Calculated properties

Calculations on Mg2GeSnN4 (space group Pc) (+1% biaxial strain in the (001) plane) with GGA-PBE yield a d_max from N to its first coordination shell of 2.186 Å and a strain along the (001) plane normal of -0.723 %.

Calculations on Cu2GePAs (space group P4mm) (on the lattice of Cu2PbPAs) with SCAN yield a theoretical energy band gap of 0.00 eV.

Calculations on CoPdNi₂Si₈ (space group Cm) (at 3 gigapascals) with r²SCAN yield a density of electronic states g(E) within roughly 0.4 eV on either side of the Fermi level of 0.177 states/eV per atom.

Calculations on half-Heusler VFeSb with PET-OMat-S (machine-learned potential) yield an average volume per atom of 16.2 Å³ per atom.

With PBE+D3, we obtain for SnCN₂H₅Br₃ (space group Amm2) (lattice fixed to that of SnCN₂H₅I₃) a theoretical energy band gap of 1.75 eV.

With HSE06@PBE, we obtain for rutile germanium(IV) oxide (space group P4₂/mnm) (at 8 gigapascals) a theoretical direct gap E_g,dir of 4.194 eV. Experimentally, GeO2 (rutile, P42/mnm) at ambient pressure has a band gap of 4.68 eV (10 K, optical absorption).

Calculations on Zn4HfSiO8 (space group I-4) with rev-vdW-DF2 (remark: doubtful: it includes the strain energy of another functional's geometry) yield a formation energy of -2.23 eV per atom.

Calculations on a nanosheet of Zr₂Sn₂SSe₇ with WC yield a density of electronic states g(E) within roughly 0.2 eV on either side of the Fermi level of 0.195 states/eV per atom.

With PET-OMat-S (machine-learned potential), we obtain for HfTi₃AlN₃ (space group P3̄m1) a Voigt–Reuss–Hill shear modulus of 124.9 GPa, a Young's modulus (Voigt–Reuss–Hill average) of 306.9 GPa, a C11 of 350.7 GPa, a C12 of 96.00 GPa, a C13 of 117.0 GPa and a C33 of 333.4 GPa.

With GGA-PBE, we obtain for MgZn₃SnO₆ (space group R3m) a formation energy of -1.62 eV per atom.

Calculations on La₂ScAlO₆ (space group P4/mmm) (at 10 gigapascals) with HSE03 yield a theoretical direct gap E_g,dir of 4.215 eV.

Calculations on GaAlO₃ (space group Cm) with GGA-PBE yield a hole effective mass (harmonic mean over directions) of 3.464 mₑ.

Calculations on Li2O (space group Fm-3m) (+1% biaxial strain in the (111) plane) with r²SCAN yield a strain energy of -0.014 meV/atom and an avg. in-plane stress (+ = tension) of 1.315 GPa.

Calculations on erniggliite (Tl₂As₂SnS₆) with r²SCAN yield an a of 6.715 Å, a lattice constant c of 7.305 Å, a theoretical density of 5.063 g/cm³, a mean distance to the closest neighbouring atom of 2.460 Å, a minimum distance from S to its nearest neighbors of 2.252 Å and a d_max from S to its first coordination shell of 2.252 Å. As measured, it has a = 6.68, c = 7.164 Å (diffraction) and a density of 5.24 g/cm³ (erniggliite, X-ray density).

With SCAN, we obtain for Ta₅NbN₆ (space group Cm) (at 10 gigapascals) a theoretical energy band gap of 0.00 eV.

With GW (G₀W₀@PBE), we obtain for cubic strontium titanium trioxide a theoretical direct gap E_g,dir of 3.715 eV. In the lab, it shows a smallest direct gap of 3.75 eV (perovskite, ellipsometry).

With LDA, we obtain for zinc monoxide an average volume per atom of 11.4 Å³ per atom. In experiments on ZnO (P63mc), the volume is 11.90 Å³/atom (298 K, diffraction).

Calculations on hafnium zirconate (space group Pban) with MACE-MPA-0 (machine-learned potential) yield an average volume per atom of 11.5 Å³ per atom.

With GGA-PBE, we obtain for Ba₂ZrTiO₆ (space group Pmm2) (+1% (001) biaxial strain) an a of 4.180 Å, a lattice parameter b of 8.268 Å, a lattice constant c of 4.183 Å, a theoretical density of 5.855 g/cm³, a mean distance to the closest neighbouring atom of 2.164 Å and a minimum distance from Ti to its nearest neighbors of 1.820 Å.

With HSE06@PBE, we obtain for β-K₂Hg₃Ge₂S₈ (uniaxial strain ε = +3% along [100]) a theoretical energy band gap of 2.35 eV. Experimentally, unstrained K2Hg3Ge2S8 (C2) has a band gap of 2.7 eV.

With PET-OMAD-S (machine-learned potential), we obtain for W₄Mo (space group R3̄m) (+1% (0001) biaxial strain) (remark: without LO-TO splitting) a top zone-centre optical mode of 231 1/cm.

With GGA-PBEsol, we obtain for CoFe2 (space group Fmmm) (-3% biaxial strain in the (001) plane, other dimensions held) a theoretical energy band gap of 0.00 eV.

Calculations on Na₃SbAs₂Br₂ (space group Fmm2) with GGA-PBEsol yield a formation energy of -0.60 eV per atom.

With GGA-PBE, we obtain for a nanosheet of stannous sulfide (remark: without LO-TO splitting) a top zone-centre optical mode of 239 1/cm.

Calculations on a sheet of WMoSe4 with HSE06 yield an electron affinity χ of 3.69 eV.

With PET-OMAD-S+D3(BJ) (machine-learned potential), we obtain for Cd3ZnSe4 (space group Pc) an incompressibility of 58 GPa.

With PBE+U, we obtain for CaPrCrO₄ (space group Cmc2₁) an a of 5.435 Å, a lattice parameter b of 11.99 Å and a lattice constant c of 5.614 Å.

Calculations on FeCoAl2 (space group Fm-3m) with GGA-PBE yield a Fermi-surface average of v_F of 3.140 10⁵ m/s, a Voigt–Reuss–Hill shear modulus of 119.2 GPa, a Young's modulus (Voigt–Reuss–Hill average) of 293.1 GPa, a C11 of 303.1 GPa, a C12 of 118.9 GPa and a C44 of 141.7 GPa.

Calculations on Al₃PAs₂ (space group P3m1) (uniaxial strain ε = -3% along [112̄0]) with GGA-PBE yield a mean ε_trans of 0.720 %.

With GGA-PBE, we obtain for EuGe2-type calcium disilicide an average volume per atom of 21.6 Å³ per atom. In experiments on it, the volume is 22.25 Å³/atom (diffraction).

With PET-OMat-S (machine-learned potential), we obtain for a nanosheet of Pt₃Te₂ (ε_biax = -1% in plane) (remark: without LO-TO splitting) a top zone-centre optical mode of 178 1/cm.

Calculations on PtSn2Nb2S10 (space group Cm) (+4.5% shear strain between [001] and [010]) with PET-OMAD-S+D3(BJ) (machine-learned potential) yield a strain energy of 4.500 meV/atom and a τ of 1.550 GPa.